First-principles data

Compound	Symmetry	System	Method	Remark	Result	expt.
Ge1 O4 Ti1	Cmmm, no. 65	temperature: 300	Boltzmann equation in PBEsol	-	mean κ_L at 300 K (BTE, PBEsol) 16.47 W/m-K; PBEsol Boltzmann-transport lattice thermal conductivity κ_l along the lowest-κ direction at 300 K 10.65 W/m-K; max/min anisotropy ratio of κ_lat at 300 K from Boltzmann transport calculations using the PBEsol functional 2.28; average fractional linewidth Γ/ω at T = 300 K from the phonon BTE with PBEsol force constants 2.69 %; interband tunnelling share of κ_lat at 300 K (Boltzmann equation, PBEsol functional) 3.10 %	-
Ti3SiO8	P-43m	temperature: 300, grain: 20	Boltzmann equation in PBEsol	-	mean κ_L at 300 K (BTE, PBEsol) 3.82 W/m-K; PBEsol Boltzmann-transport lattice thermal conductivity κ_l along the lowest-κ direction at 300 K 3.82 W/m-K; max/min anisotropy ratio of κ_lat at 300 K from Boltzmann transport calculations using the PBEsol functional 1.00; average fractional linewidth Γ/ω at T = 300 K from the phonon BTE with PBEsol force constants 4.33 %; interband tunnelling share of κ_lat at 300 K (Boltzmann equation, PBEsol functional) 24.80 %; PBEsol mean LTC in 20 nm grains at 300 K from Boltzmann transport theory 3.09 W/m-K	-
ordered GaAs0.25P0.75	P-43m, no. 215	temperature: 300	Boltzmann equation in PBEsol	-	mean κ_L at 300 K (BTE, PBEsol) 43.75 W/m-K; PBEsol Boltzmann-transport lattice thermal conductivity κ_l along the lowest-κ direction at 300 K 43.75 W/m-K; max/min anisotropy ratio of κ_lat at 300 K from Boltzmann transport calculations using the PBEsol functional 1.00; average fractional linewidth Γ/ω at T = 300 K from the phonon BTE with PBEsol force constants 0.50 %; interband tunnelling share of κ_lat at 300 K (Boltzmann equation, PBEsol functional) 0.45 %	-
Al1 Co1 Fe1 Ti1	F-43m, no. 216	temperature: 300	Boltzmann equation in PBEsol	without scattering by electrons	mean κ_L at 300 K (BTE, PBEsol) 55.30 W/m-K; PBEsol Boltzmann-transport lattice thermal conductivity κ_l along the lowest-κ direction at 300 K 55.30 W/m-K; max/min anisotropy ratio of κ_lat at 300 K from Boltzmann transport calculations using the PBEsol functional 1.00	-
Cu1 In1 Se4 Zn2	I-42m, no. 121	temperature: 300	Boltzmann equation in PBEsol	-	mean κ_L at 300 K (BTE, PBEsol) 9.26 W/m-K; PBEsol Boltzmann-transport lattice thermal conductivity κ_l along the lowest-κ direction at 300 K 9.17 W/m-K; max/min anisotropy ratio of κ_lat at 300 K from Boltzmann transport calculations using the PBEsol functional 1.02; average fractional linewidth Γ/ω at T = 300 K from the phonon BTE with PBEsol force constants 1.96 %; interband tunnelling share of κ_lat at 300 K (Boltzmann equation, PBEsol functional) 1.65 %	-
CdSiP2 chalcopyrite	-	temperature: 300, grain: 20	Boltzmann equation in PBEsol	-	mean κ_L at 300 K (BTE, PBEsol) 11.96 W/m-K; PBEsol Boltzmann-transport lattice thermal conductivity κ_l along the lowest-κ direction at 300 K 11.15 W/m-K; max/min anisotropy ratio of κ_lat at 300 K from Boltzmann transport calculations using the PBEsol functional 1.11; average fractional linewidth Γ/ω at T = 300 K from the phonon BTE with PBEsol force constants 0.90 %; interband tunnelling share of κ_lat at 300 K (Boltzmann equation, PBEsol functional) 0.83 %; PBEsol mean LTC in 20 nm grains at 300 K from Boltzmann transport theory 1.95 W/m-K	thermal conductivity = 13.6 W/(m K) (295 K)
Sn5 Te6	C2/m, no. 12	temperature: 300	Boltzmann equation in PBEsol	without scattering by electrons; metallic, and in good metals electrons carry most of the heat; the lattice part leaves out scattering by electrons, so may be too high	mean κ_L at 300 K (BTE, PBEsol) 1.49 W/m-K; PBEsol Boltzmann-transport lattice thermal conductivity κ_l along the lowest-κ direction at 300 K 1.09 W/m-K; max/min anisotropy ratio of κ_lat at 300 K from Boltzmann transport calculations using the PBEsol functional 1.93	-
La3BiO6	R-3	temperature: 300	Boltzmann equation in PBEsol	-	mean κ_L at 300 K (BTE, PBEsol) 2.63 W/m-K; PBEsol Boltzmann-transport lattice thermal conductivity κ_l along the lowest-κ direction at 300 K 2.38 W/m-K; max/min anisotropy ratio of κ_lat at 300 K from Boltzmann transport calculations using the PBEsol functional 1.16; average fractional linewidth Γ/ω at T = 300 K from the phonon BTE with PBEsol force constants 4.82 %; interband tunnelling share of κ_lat at 300 K (Boltzmann equation, PBEsol functional) 22.62 %	-